How well do first-principles methods describe AgGaP2Se6 (P-31c)?

Volume: calculated: optPBE-vdW 25.01 Å³/atom; rev-vdW-DF2 23.58 Å³/atom; r2SCAN+rVV10 23.56 Å³/atom; CHGNet 0.3.0+D3(BJ) (machine-learned potential) 21.72 Å³/atom; r2SCAN+D4 23.72 Å³/atom; r2SCAN+D3(BJ) 23.41 Å³/atom; r2SCAN 24.84 Å³/atom; HSE06+D3 23.96 Å³/atom; PET-OMat-S+D3(BJ) (machine-learned potential) 23.14 Å³/atom | measured: 23.44 Å³/atom (diffraction)
Lattice constant a: calculated: r2SCAN+D3(BJ) 6.365 Å; HSE06+D3 6.372 Å | measured: 6.375 Å (diffraction)
Lattice constant c: calculated: r2SCAN+D3(BJ) 13.37 Å; HSE06+D3 13.65 Å | measured: 13.32 Å (diffraction)